Task: estimate the vdW-DF-C09 result for RuAl2 (I4/mmm).
Answer: average volume per atom 13.9 Å^3/atom

Q: What does HSE06 give for NiVSbO6 (Cc) (at the lattice parameters of NiVBiO6)?
A: The highest spin magnetic moment among all atomic sites is 1.674 μB.

Q: What does PBE give for MgLa2TiO6 (P21/c) (-1.5% biaxial strain in the (001) plane)?
A: The unit cell dimension a is 5.496 Å, the unit cell dimension b is 5.568 Å, the c-axis lattice parameter is 9.711 Å, the density ρ is 6.038 g/cm³, the average nearest-neighbor distance ⟨d_NN⟩ is 2.061 Å and the shortest center-to-vertex distance in the Ti coordination polyhedron is 1.956 Å.
As measured, MgLa2TiO6 (P21/c) has a = 5.564 Å (powder XRD, on the paper's own axes).

Q: What does PBEsol give for hexagonal Ni2In (remark: doubtful: it includes the strain energy of another functional's geometry)?
A: The E_form is 0.01 eV atom⁻¹.

Task: estimate the PBEsol result for WMoO6 (P4/nmm) (biaxially strained by +3% in the (001) plane).
Answer: average volume per atom 14.5 Å^3/atom

Task: estimate the r²SCAN result for CoPt3Ge4 (Pm) (biaxially strained by +0.75% in the (001) plane).
Answer: strain energy E_s 1.413 meV atom⁻¹ and mean in-plane normal stress in the tension-positive convention 1.977 GPa

Task: estimate the LAK result for TiSi2O6 (C2) (-1% uniaxial strain along [010]) (remark: doubtful).
Answer: electron effective mass m* 8.41 m₀

Q: What does optB86b-vdW give for ZrTiNb2N4 (R3m) ((0001) plane strained biaxially by +2%, remaining dimensions unchanged)?
A: The electronic density of states near the Fermi level (within about 0.2 eV) is 0.421 states/eV per atom.

Q: What does MACE-MPA-0 (machine-learned potential) give for Al2BP3 (P3m1)?
A: The average volume per atom is 17.9 Å^3/atom.

Task: estimate the PBE result for HfSiO4 (C2) (remark: doubtful).
Answer: directionally averaged hole effective mass (harmonic mean) 2.139 m₀

Q: What does LAK give for Sr2Hg4TlIn (R-3m)?
A: The electronic density of states near the Fermi level (within about 0.2 eV) is 0.469 states/eV per atom.

Task: estimate the PBE result for Sr2TiHfO6 (P4/mmm).
Answer: density ρ 6.230 g/cm³, average nearest-neighbor distance ⟨d_NN⟩ 2.153 Å, unit cell dimension a 4.059 Å, c-axis lattice parameter 8.049 Å and average distance from the Hf site to its 6 nearest neighbors 2.050 Å

Q: What does CHGNet 0.3.0 (machine-learned potential) give for VTaSe4 (Cmmm) (+1.5% strain applied along the [001] axis)?
A: The strain energy E_s is 0.333 meV atom⁻¹ and the uniaxial tensile stress (negative in compression) is 0.262 GPa.

Task: estimate the r²SCAN result for CdSnO2 (I4mm).
Answer: calculated E_g (direct) 1.092 eV

Task: estimate the LDA result for SnZnO2 (P4mm) (remark: doubtful: it includes the strain energy of another functional's geometry).
Answer: E_form -1.43 eV atom⁻¹

Q: What does r²SCAN give for Li2FeAs2O7 (P-1)?
A: The highest spin magnetic moment among all atomic sites is 3.650 μB.

Task: estimate the EAM (force field) result for TiW2Ta2 (Cm) (-1.2% strain applied along the [001] axis).
Answer: strain energy E_s 2.240 meV atom⁻¹ and uniaxial tensile stress (negative in compression) -3.593 GPa

Task: estimate the SevenNet-0 (machine-learned potential) result for W6C5 (C2/m) (+1.5% strain applied along the [100] axis).
Answer: strain energy E_s 0.602 meV atom⁻¹ and uniaxial tensile stress (negative in compression) 1.175 GPa

Q: What does PBE+D3(BJ) give for MoSeTe (R3m) (-1.2% biaxial strain in the (0001) plane) (remark: without LO-TO splitting)?
A: The maximum zone-center phonon frequency (no LO-TO splitting) is 322 1/cm.

Task: estimate the PBEsol result for InGa2P3 (I-4m2) (-1.2% strain applied along the [100] axis).
Answer: directionally averaged hole effective mass (harmonic mean) 0.188 m₀, strain energy E_s 1.161 meV atom⁻¹ and uniaxial tensile stress (negative in compression) -1.435 GPa

Task: estimate the PBEsol result for Hf2TaNbN4 (P-6m2) (ordered, space group P-6m2, 40% unlike pairs).
Answer: electronic density of states near the Fermi level (within about 0.4 eV) 0.342 states/eV per atom and total energy with respect to the P3m1 configuration with 20% unlike-atom pairs 1.245 meV atom⁻¹

Q: What does SevenNet-0 (machine-learned potential) give for Ti2N2O (Cmc2_1) (remark: without LO-TO splitting)?
A: The maximum zone-center phonon frequency (no LO-TO splitting) is 726 1/cm.

Q: What does HSE06 give for PbZrTa2Se8 (Cm)?
A: The calculated energy band gap is 0.58 eV.

Q: What does PBEsol+D3(BJ) give for GaAlN2 (R3m)?
A: The calculated E_g (direct) is 2.652 eV.

Task: estimate the PBE result for Sn2As2O7 (P2_1/c).
Answer: directionally averaged hole effective mass (harmonic mean) 1.754 m₀

Q: What does PET-OMat-S (machine-learned potential) give for spinel Co2TiO4 (Fd-3m)?
A: The bulk modulus B is 164 GPa.
In experiments on Co2TiO4 (alloy, Fd-3m), the bulk modulus is 162 GPa (ultrasonic pulse echo).

Q: What does PET-OMat-S (machine-learned potential) give for Ru4HfTiSi4 (P4/mmm)?
A: The VRH shear modulus G is 58.81 GPa, the isotropic Young's modulus in the Voigt–Reuss–Hill (VRH) scheme is 159.7 GPa, the C11 is 271.0 GPa, the C12 is 140.1 GPa, the C13 is 144.9 GPa and the C33 is 287.8 GPa.

Task: estimate the PBE result for MgZnO2 (P3m1).
Answer: bulk modulus B 122 GPa

Q: What does BLYP give for YGaS3 (R3c) (at 0.5 gigapascals)?
A: The directionally averaged hole effective mass (harmonic mean) is 0.740 m₀.

Task: estimate the SCAN result for AuB3As3 (Pm).
Answer: electronic density of states near the Fermi level (within about 0.2 eV) 0.209 states/eV per atom

Q: What does PBEsol give for Co3Cu (Cmmm)?
A: The average volume per atom is 10.6 Å^3/atom.

Q: What does Stillinger-Weber (force field) give for ZnSe (P6_3mc) (at the lattice parameters of ZnS)?
A: The VRH shear modulus G is 75.43 GPa, the isotropic Young's modulus in the Voigt–Reuss–Hill (VRH) scheme is 204.8 GPa, the C11 is 348.6 GPa, the C12 is 197.1 GPa, the C13 is 174.8 GPa and the C33 is 367.8 GPa.
In experiments on unstrained ZnSe (F-43m), the shear modulus is 29.1 GPa and the Young's modulus is 67.2 GPa (polycrystal, 298 K, chemical vapour deposited).